Formula & Symmetry & Case & experiment & Method & Remark & Result \\
\hline
MnCo$_{2}$Sn$_{3}$ & Cmmm, orthorhombic & - & - & HSEsol & doubtful: it relaxed to a cell whose proportions differ from the given one's by over 8% & net magnetic moment μ 1.19 μ_B/atom \\
PbCrF6 & R-3 & - & - & DFT (PBEsol) & doubtful & crystallographic density D$_{x}$ 5.050 g/cc; a 5.370 angstrom; cell length c 14.74 angstrom \\
zinc-blende GaSb & F-43m & -1.5% biaxial strain in the (110) plane & unstrained GaSb (zinc blende, F-43m): highest zone-centre phonon 225.6 cm⁻¹ (Raman scattering) & r2SCAN meta-GGA & without LO-TO splitting & highest optical phonon frequency at Γ 232 cm-1 \\
BaY2Se3 & P-3m1 & - & - & OFR2 & - & cell volume per atom 26.3 Å3/atom \\
MgCd$_{4}$ZnTe$_{6}$ & P3m1, trigonal & - & - & DFT (PBEsol) & - & E$_{f}$ -0.44 eV per atom \\
nickel trialuminide & C2/m, monoclinic & ε_[100] = +2%, uniaxial & - & DFT-LDA & - & density of states within about 0.2 eV of the Fermi energy 0.468 states/eV per atom; mean Fermi speed 6.859 10⁵ m/s; E$_{strain}$ 0.300 meV/atom; uniaxial normal stress (compression negative) 0.571 GPa \\
Y$_{2}$HfZrN$_{2}$O$_{4}$ & C2, monoclinic & lattice fixed to that of La$_{2}$HfZrN$_{2}$O$_{4}$ & - & DD-RSH-CAM+SOC & - & calculated E$_{g}$ (direct) 4.516 eV \\
Mg7S3SeTe3 & R3m & - & - & PET-OMat-S (machine-learned potential) & without LO-TO splitting & highest optical phonon frequency at Γ 372 cm-1 \\
CaIrRuSi$_{2}$ & I$\bar{4}$m2, tetragonal & - & - & DFT-LDA & - & density of states within about 0.2 eV of the Fermi energy 0.487 states/eV per atom \\
RhPdCuAl & F-43m & +3% biaxial strain in the (111) plane & - & PET-OMAD-S (machine-learned potential) & - & wavenumber of the lowest-lying optical phonon at the Brillouin zone centre (negative if imaginary) 147.6 cm-1 \\
Ni$_{5}$PdCu$_{2}$ & I4/mmm, tetragonal & - & - & r2SCAN meta-GGA & - & cell volume per atom 11.3 Å3/atom \\
Au$_{4}$SnSiBi$_{4}$ & Pm, monoclinic & biaxially strained by +1.5% in the (001) plane & - & r2SCAN meta-GGA & - & cell volume per atom 26.5 Å3/atom \\
Sc$_{6}$Ga$_{2}$O & Fm$\bar{3}$m, cubic & - & - & DFT (PBEsol) & - & cell volume per atom 18.0 Å3/atom \\
GeSi$_{2}$ & I$\bar{4}$m2, tetragonal & ε_[001] = +2.4%, uniaxial & - & r2SCAN meta-GGA & - & average Poisson strain -0.596 % \\
Ba$_{2}$SrS$_{3}$ & Immm, orthorhombic & - & - & r2SCAN meta-GGA & - & E$_{f}$ -2.44 eV per atom \\
Ga$_{7}$N$_{2}$P$_{5}$ & R3m, rhombohedral & - & - & SevenNet-l3i5 (machine-learned potential) & without LO-TO splitting & highest optical phonon frequency at Γ 518 cm-1 \\